Computed values

| formula | space group | case | method | remark | result | experiment |
|---|---|---|---|---|---|---|
| Ru3Cu2NiAl6 | Cmmm | -2.4% uniaxial strain along [010] | DFT (r2SCAN) | - | maximum first-shell Ru–neighbour separation r_max 3.002 Å; average Poisson strain 0.600 % | - |
| ordered Zr₀.₂₅Ti₀.₇₅Si | Pm, #6 | applied [001]–[010] shear of +0.75% | DFT-PBE | - | average distance from each atom to its closest neighbor 2.515 Å; shortest bond length from Zr to its first coordination sphere 2.638 Å; maximum first-shell Zr–neighbour separation r_max 2.873 Å | - |
| Ba3SnTi2O9 | P4/mmm | at 4 GPa | DFT-PBE | - | unit cell dimension a 4.050 Å; c lattice constant 12.11 Å; D_calc 6.440 g/cm3; average distance from each atom to its closest neighbor 2.167 Å; shortest bond length from Ti to its first coordination sphere 1.964 Å; maximum first-shell Ti–neighbour separation r_max 2.025 Å | - |
| Al₄CuCdO₈ | F-43m, #216 | - | MACE-MPA-0 (machine-learned potential) | - | formation energy per atom -2.49 eV atom⁻¹ | - |
| ordered Cd₀.₇₅Zn₀.₂₅S | P-43m, #215 | - | DFT-PBEsol | - | Hill shear modulus 20.94 GPa; VRH Young's modulus 56.80 GPa; single-crystal elastic constant C11 82.10 GPa; single-crystal elastic constant C12 57.79 GPa; single-crystal elastic constant C44 30.13 GPa | - |
| TaNbC | P-3m1 | +0.75% biaxial strain in the (11-20) plane | DFT-PBE | - | softest optical mode frequency at q = 0 (negative if unstable) 72.22 cm⁻¹ | - |
| InCu | P4/mmm, #123 | - | PBEsol+D3(BJ) | doubtful | ⟨vF⟩ 10.56 10⁵ m/s | - |
| CoScGe | Pnma, #62 | - | DFT-PBE | - | maximum site-projected spin moment 0.000 μB | - |
| NbHf₅N₆ | P-3m1, #164 | +1% biaxial strain parallel to (0001) | DFT (r2SCAN) | - | perpendicular strain ε⊥ along the (0001) normal -0.836 % | - |
| hexagonal copper monoselenide | - | +2.4% biaxial strain parallel to (0001) | DFT (LDA) | - | volume 19.6 Å3/atom | unstrained CuSe (P63/mmc): volume = 19.31 Å³/atom (diffraction) |
| CoPtB₂ | I-4m2, #119 | - | AM05 | doubtful: it includes the strain energy of another functional's geometry | formation energy per atom -0.14 eV atom⁻¹ | - |
| ordered Ga₀.₅Al₀.₅P | Pmc2₁, #26 | - | DFT-PBEsol | - | softest optical mode frequency at q = 0 (negative if unstable) 73.61 cm⁻¹; mean electronic dielectric constant ε∞ 9.412; mean long-wavelength refractive index 3.068 | - |
| cadmium metaarsenate | P-31m, #162 | (0001) plane strained biaxially by +3%, remaining dimensions unchanged | DFT-PBEsol | - | softest optical mode frequency at q = 0 (negative if unstable) 111.4 cm⁻¹; mean electronic dielectric constant ε∞ 4.493; mean long-wavelength refractive index 2.120 | - |
| Co₅B₃O₉F | Cm, #8 | - | PBE+U | - | formation energy per atom -2.01 eV atom⁻¹ | - |
| TlScS₂ | P6₃/mmc, #194 | (10-10) plane strained biaxially by +2%, remaining dimensions unchanged | DFT (r2SCAN) | - | softest optical mode frequency at q = 0 (negative if unstable) 28.85 cm⁻¹; mean electronic dielectric constant ε∞ 7.684; mean long-wavelength refractive index 2.772 | - |
| wurtzite gallium antimonide | P6₃mc, #186 | - | DFT-PBE | doubtful | Hill shear modulus 25.84 GPa; VRH Young's modulus 63.88 GPa; single-crystal elastic constant C11 73.78 GPa; single-crystal elastic constant C12 27.60 GPa; single-crystal elastic constant C13 14.55 GPa; single-crystal elastic constant C33 102.9 GPa | GaSb (cubic, F-43m): Young's modulus = 76 GPa (298 K); GaSb (phase not stated): shear modulus = 34.2 GPa (isotropic average) |
| Cs2CuYCl6 | Fm-3m | - | DFT (r2SCAN) | - | formation energy per atom -2.13 eV atom⁻¹ | - |
| InTiN₂ | C2/m, #12 | -0.5% strain applied along the [010] axis | DFT-PBE | - | unit cell dimension a 10.43 Å; lattice parameter b 3.120 Å; c lattice constant 5.727 Å; D_calc 6.881 g/cm3; average distance from each atom to its closest neighbor 2.154 Å; shortest bond length from In to its first coordination sphere 2.213 Å | - |
| GaScYN₃ | P3m1, #156 | in the unit cell of YScInN₃ | optB88-vdW | - | calculated E_gap 1.04 eV | - |
| SnTaBa₂O₆ | P4/mmm, #123 | - | DFT-PBE | doubtful: it includes the strain energy of another functional's geometry | formation energy per atom -2.52 eV atom⁻¹ | - |
| InCu₂ScO₄ | C2/m, #12 | - | MS2 | doubtful: it includes the strain energy of another functional's geometry | formation energy per atom -1.74 eV atom⁻¹ | - |
| ordered W₀.₆Mo₀.₄ | C2/m, #12 | applied [001]–[010] shear of +4.5% | DFT-PBE | - | density of states N(E) averaged over approximately EF ± 0.2 eV 0.520 states/eV per atom | - |
| ordered Cd₀.₂₅Zn₀.₇₅O | - | freestanding sheet | HSE06@PBE | doubtful | ionisation energy 6.70 eV | - |
| NiPdSi | F-43m, #216 | - | PET-OMat-S (machine-learned potential) | - | single-crystal elastic constant C11 162.6 GPa; single-crystal elastic constant C12 147.2 GPa; single-crystal elastic constant C44 -7.61 GPa | - |
| theta-aluminum oxide | - | - | PET-OMat-S (machine-learned potential) | - | volume 9.6 Å3/atom | volume = 9.37 Å³/atom (diffraction) |
| ordered ZnSe₀.₇₅Te₀.₂₅ | P3m1, #156 | - | DFT (r2SCAN) | - | direction-averaged hole mass mh (harmonic mean) 0.312 m_0; Hill shear modulus 27.92 GPa; VRH Young's modulus 72.50 GPa; single-crystal elastic constant C11 99.23 GPa; single-crystal elastic constant C12 44.25 GPa | - |
| SnPdAg₂ | Pm, #6 | -3% strain applied along the [001] axis | DFT-PBEsol | - | unit cell dimension a 5.201 Å; lattice parameter b 4.680 Å; c lattice constant 5.607 Å; D_calc 10.73 g/cm3; average distance from each atom to its closest neighbor 2.780 Å; shortest bond length from Sn to its first coordination sphere 2.748 Å | - |
| dhcp cobalt | - | - | r²SCAN+rVV10 | - | magnetic moment 1.78 μB/atom | Co (hexagonal): saturation moment per atom = 1.715 μB (saturation moment at 0 K) |
| rh-indium(III) oxide | - | - | PBE0@PBE | - | calculated direct gap Eg,dir 3.410 eV | In2O3 (bixbyite, Ia-3): band gap = 2.9 eV |
| ordered Hf₀.₅Zr₀.₅N | P4/mmm, #123 | (001) plane strained biaxially by -3%, remaining dimensions unchanged | DFT (r2SCAN) | - | density of states N(E) averaged over approximately EF ± 0.2 eV 0.280 states/eV per atom; ⟨vF⟩ 10.82 10⁵ m/s | - |
| AlCu₃Pd₃Fe | P-4m2, #115 | - | DFT-PBE | - | magnetic moment 0.45 μB/atom | - |
| wurtzite indium(III) antimonide | P6₃mc, #186 | - | DFT-PBEsol | - | formation energy per atom -0.07 eV atom⁻¹ | InSb (F-43m): formation enthalpy = -7.44 kcal/mol, or -0.161 eV/atom (298 K) |